First-principles data

crystal & space group & case & experiment & theory & remark & conduction band minimum below the vacuum level [eV] \\
\hline
Au$_2$S$_3$(010) slab & Fdd2 & thickness t = 3.6 Å & - & HSE06@PBE & doubtful: the step to a band edge, which was taken from another method's bands, may not hold here & 5.8 \\
zinc-blende InP(110) slab & - & thickness t = 6.2 Å & electron affinity 4.4 eV ((110) face, derived from the photoelectric threshold) & DFT-PBE & - & 4.6 \\
GaAl3As3Sb & Cm & (010) surface, 6.1 Å film & - & DFT (LDA) & - & 5.2 \\
diamond-cubic Ge(111) slab & Fd-3m & 13.3-Å-thick slab passivated with hydrogen & - & DFT-PBEsol & - & 4.2 \\